DFT results

Rb2CoF4 (space group No. 139), uniaxial strain ∥ [110]: -2%
functional: r²SCAN
a-axis length: 4.101 Å
cell length c: 13.69 Å
density: 4.414 g/cm³
mean distance to the closest neighbouring atom: 2.258 Å
minimum first-shell distance around Rb: 2.832 Å
maximum first-shell Rb–neighbour separation r_max: 2.938 Å
measured: unstrained Rb2CoF4 (K2NiF4 type, I4/mmm): a = 4.135, c = 13.67 Å

Ti2Co7 (space group No. 69)
functional: DFT-LDA
remark: doubtful: it includes the strain energy of another functional's geometry
E_f: -0.22 eV per atom

Cd4Cu3 (space group No. 139)
functional: GGA-PBEsol
atomic volume: 16.2 Å^3/atom

Co3PtNi2 (space group No. 141), +2.4% biaxial (001) strain at constant perpendicular cell length
functional: r²SCAN
calculated VBM–CBM gap: 0.00 eV

MnPd2Ga (space group I4/mmm)
functional: GGA-PBEsol
DOS near EF (about ±0.2 eV): 0.330 states/eV per atom
Fermi-surface average of vF: 5.496 10⁵ m/s
near-EF spin polarization: -10.44 %
largest atomic spin magnetic moment: 3.664 Bohr magnetons
E_MCA (positive: easy axis, negative: easy plane): -0.118 meV/atom
volumetric magnetocrystalline anisotropy Kmc (positive for easy axis, negative for easy plane): -1.345 MJ/m³

ordered GeSe0.5Te0.5, freestanding sheet, both in-plane lattice constants changed by +0.75%
functional: vdW-DF-cx
calculated Eg (direct): 0.974 eV

BaCrMoO6 (space group No. 8)
functional: GGA-PBEsol
density: 3.814 g/cm³
mean distance to the closest neighbouring atom: 1.842 Å
a-axis length: 11.99 Å
unit cell dimension b: 3.903 Å
cell length c: 7.244 Å
β angle of the conventional unit cell: 101.7 degrees

ordered Sc3As2Te0.5S0.5 (space group No. 12), uniaxial strain ∥ [001]: -2%
functional: HSEsol
calculated VBM–CBM gap: 0.00 eV

Nb2TaC2 (space group C2/c)
functional: r2SCAN+D3(BJ)-ATM
E_f: -0.69 eV per atom

MgIn2S4 (space group No. 186), uniaxial strain ∥ [1-100]: -0.5%
functional: SevenNet-l3i5+D3(BJ) (machine-learned potential)
atomic volume: 23.4 Å^3/atom
measured: unstrained MgIn2S4 (Fd-3m): volume 21.80 Å³/atom (diffraction)

Ag8Sn3 (space group C2/m)
functional: r²SCAN
atomic volume: 19.1 Å^3/atom

WAu (space group No. 221)
functional: r²SCAN
remark: without LO-TO splitting
highest optical phonon frequency at Γ: 95 cm⁻¹

Ti3RuRh2 (space group No. 123)
functional: DFT-LDA
R(589 nm): 50.44 %
optical constant n at 589 nm: 4.098
k (589 nm): 2.662
optical constant n at 193 nm: 0.879
k (193 nm): 2.646

CaGaAl (space group P63/mmc)
functional: GGA-PBEsol
DOS near EF (about ±0.4 eV): 0.404 states/eV per atom

ZrTaSTe3 (space group No. 156)
functional: optB88-vdW
E_f: -0.81 eV per atom

4H-Ge (space group No. 194), +1.5% shear, axes [0001] and [11-20]
functional: optB88-vdW
remark: doubtful: differences from other cells or methods may come from unequal k-meshes, smearings or other settings; without LO-TO splitting
highest optical phonon frequency at Γ: 271 cm⁻¹
measured: unstrained Ge (diamond, Fd-3m): highest zone-centre phonon 300.6 cm⁻¹ (Raman)

ordered Cd0.8Zn0.2S (space group No. 119)
functional: GGA-PBEsol
elastic stiffness coefficient c13: 57.60 GPa
elastic stiffness coefficient c33: 82.05 GPa
elastic stiffness coefficient c44: 28.53 GPa
Poisson's ratio (Voigt–Reuss–Hill average): 0.362
aggregate compressional wave velocity VP: 4.380 km s⁻¹
aggregate shear-wave velocity VS: 2.039 km s⁻¹

C6H10N4O (space group No. 2), pressurized to 1 GPa
functional: PBEsol+D3(BJ)
remark: doubtful
hole effective mass (harmonic mean over directions): 4.251 m_0

MgGeTeO6 (space group No. 149)
functional: GGA-PBEsol
electron effective mass: 0.35 m_0

Mn3Pd3Pt2Ni2 (space group P4mm)
functional: PET-OMat-S (machine-learned potential)
Hill shear modulus: 53.65 GPa
Young's modulus (Voigt–Reuss–Hill average): 144.4 GPa
elastic stiffness coefficient c11: 221.0 GPa
elastic stiffness coefficient c12: 102.8 GPa
elastic stiffness coefficient c13: 143.8 GPa
elastic stiffness coefficient c33: 183.3 GPa

ordered Ba0.5Sr0.5TlI3 (space group No. 146), uniaxial strain ∥ [0001]: +3%
functional: GGA-PBEsol
onset energy of strong light absorption (abs. coeff. 10/μm): 3.602 eV
R(589 nm): 15.40 %
optical constant n at 589 nm: 2.292
k (589 nm): 0.000
optical constant n at 193 nm: 1.377
k (193 nm): 1.399

Y2SeO6 (space group No. 121), -2% (110) biaxial strain
functional: HSE
calculated Eg (direct): 5.611 eV

GaAsAl4N2P4 (space group Cm)
functional: r²SCAN
calculated VBM–CBM gap: 1.04 eV

K4InBrCl4 (space group No. 8), +2.4% (001) biaxial strain
functional: r²SCAN
a-axis length: 14.58 Å
unit cell dimension b: 6.527 Å
cell length c: 10.19 Å
density: 2.456 g/cm³
mean distance to the closest neighbouring atom: 3.151 Å
minimum first-shell distance around In: 3.183 Å